Simulation summary

Q: What does HSE06@PBE give for rhombohedral KNbO3 (space group R3m) (-0.75% biaxial strain in the (0001) plane)?
A: The theoretical energy band gap is 4.0 eV.

Task: estimate the PBE result for zinc-blende aluminium phosphide (space group F-43m, no. 216).
Answer: theoretical energy band gap 1.6 eV
Experiment gives it a band gap of 2.45 eV (300 K, indirect absorption edge).

Task: estimate the WC result for T2-MgAl2C2 (-1% [11-20] uniaxial strain).
Answer: theoretical energy band gap 1.7 eV

Task: estimate the PBEsol result for B2 MgSc (space group Pm-3m).
Answer: theoretical energy band gap 0.0 eV

Q: What does GW (G0W0@LDA) give for antifluorite Rb2S (space group Fm-3m) (+2.25% uniaxial strain along [001])?
A: The theoretical energy band gap is 3.5 eV.

Task: estimate the PBEsol result for HfTaN2 (space group P-3m1).
Answer: theoretical energy band gap 0.0 eV

Q: What does GLLB-SC give for SrCd2P2 (space group P-3m1, no. 164)?
A: The theoretical energy band gap is 1.7 eV.
When it is measured, the band gap is 1.29 eV (a direct gap, at 298 K, by photoluminescence, on a powder).

Q: What does PBE0 give for wurtzite cadmium(II) sulfide?
A: The theoretical energy band gap is 2.9 eV.
Experiment gives it a band gap of 2.42 eV (hexagonal).